Simulation summary

beta-gallium(II) sulfide [P6_3/mmc, hexagonal] was studied in r2SCAN+rVV10, where its theoretical E_g equals 1.87 eV. Measurements on GaS (P63/mmc) find a band gap of 2.5 eV.
the scandium gallium oxide ScGaO3 [C2/m, monoclinic] was studied in DD-r2SCANH with spin-orbit coupling, where its theoretical E_g equals 6.57 eV.
Within r2SCANh, the copper mercury manganese oxide CuHgMn2O6 [C2/m, monoclinic] is found to have a theoretical E_g of 1.99 eV.
Within DD-r2SCANH with spin-orbit coupling, the barium phosphide Ba3P4 [Fdd2, orthorhombic] is found to have a theoretical E_g of 1.23 eV.
Er2Rh12Ge7 [P-6] was studied in DFT-r2SCAN (remark: 4f levels left out), where its theoretical E_g equals 0.00 eV.
Within DFT-HSE06, Cu2HgSeSiTe3 [Cm, monoclinic] is found to have a theoretical E_g of 0.78 eV.
Within DFT-HSE06, GaLiSTe [Pna2_1, orthorhombic] is found to have a theoretical E_g of 3.10 eV.
Within r2SCAN+D4, La4Rh2Br3 [R-3m] is found to have a theoretical E_g of 0.00 eV.
MoO7Te2 [P2_1/c, monoclinic] was studied in DFT-HSE06, where its theoretical E_g equals 3.98 eV.
Within DFT-HSE06, Sr5Ga6O14 [P21/c] is found to have a theoretical E_g of 4.76 eV.
the calcium hafnium oxide Ca4HfO6 [R-3c, rhombohedral] was studied in DFT-HSE06, where its theoretical E_g equals 5.41 eV.
Within DFT-HSE06, the gadolinium tungsten oxide Gd2WO6 [P2_12_12_1, orthorhombic] is found to have a theoretical E_g of 4.95 eV.
Within DFT-HSE06, the potassium silver hafnium telluride KAgHfTe3 [P2_1/m, monoclinic] is found to have a theoretical E_g of 0.77 eV.
Within DFT-HSE06, wurtzite-stannite copper zinc silicon sulfide is found to have a theoretical E_g of 2.64 eV. In experiments on it, the band gap is 2.97 eV (wurtz-stannite, 300 K, indirect).
Within DFT-HSE06, ordered AgIn0.5Ga0.5Se2 [I-4, tetragonal] is found to have a theoretical E_g of 1.18 eV. Experiment gives AgIn0.5Ga0.5Se2 (alloy, I-42d) a band gap of 1.4 eV (optical transmission edge).
ordered Ba0.5Sr0.5ZrO3 [I4mm, tetragonal] was studied in DFT-HSE06, where its theoretical E_g equals 4.80 eV.
Ga8As7P [F-43m] was studied in evGW0, where its theoretical E_g equals 1.70 eV.
BaGe7N10 [Pc, monoclinic] was studied in DFT-HSE06, where its theoretical E_g equals 3.85 eV.
the calcium zinc fluoride CaZnF4 [I4_1/a, tetragonal] was studied in DFT-HSE06, where its theoretical E_g equals 7.84 eV.
Within DFT-HSE06, C6F6N4O2 [P2_1/c, monoclinic] is found to have a theoretical E_g of 5.49 eV.
Within GW (G0W0@r2SCAN), CaMg2N2 [P-3m1] (start: r²SCAN) is found to have a theoretical E_g of 3.77 eV. When it is measured, the band gap is 3.25 eV (powder, optical reflectance).
Pt2Te3 [R-3m] was studied in r2SCAN+rVV10, where its theoretical E_g equals 0.00 eV.
the hafnium tantalum nitride HfTaN2 [P4/mmm, tetragonal] was studied in DFT-r2SCAN, where its theoretical E_g equals 0.00 eV.
Within r2SCAN+rVV10, the dysprosium thallium sulfide Dy3TlS [Pnma, orthorhombic] (remark: 4f levels left out) is found to have a theoretical E_g of 0.00 eV.
the lanthanum palladium silicide LaPd2Si2 [C2/c, monoclinic] was studied in DFT-r2SCAN, where its theoretical E_g equals 0.00 eV. Measurements on LaPd2Si2 (I4/mmm) find a band gap of 0 eV (a metal, no gap).
Cu3AsS4 [Pmn21] was studied in DD-RSH-CAM with spin-orbit coupling, where its theoretical E_g equals 1.12 eV. Experiment gives Cu3AsS4 (Pmn21) a band gap of 1.24 eV.
BaSrZrSnO6 [F-43m] was studied in DFT-HSE06, where its theoretical E_g equals 6.11 eV.
the strontium zinc nitride SrZn2N2 [P-3m1, trigonal] was studied in DFT-HSE06, where its theoretical E_g equals 1.65 eV. In experiments on it, the band gap is 1.6 eV (powder).
Within r2SCAN+rVV10, scandium monobromide [R-3m, rhombohedral] is found to have a theoretical E_g of 0.00 eV.
Within DFT-r2SCAN, Co2Si-type distrontium germanide is found to have a theoretical E_g of 0.67 eV.
Ruddlesden-Popper barium orthoplumbate [I4/mmm, tetragonal] was studied in DFT-HSE06, where its theoretical E_g equals 2.43 eV. Experimentally, it has an optical gap of 1.45 eV (from a Tauc plot, at an unstated temperature, by diffuse reflectance, on a powder).
the indium telluride In7Te10 [R32, rhombohedral] was studied in DFT-HSE06, where its theoretical E_g equals 1.73 eV.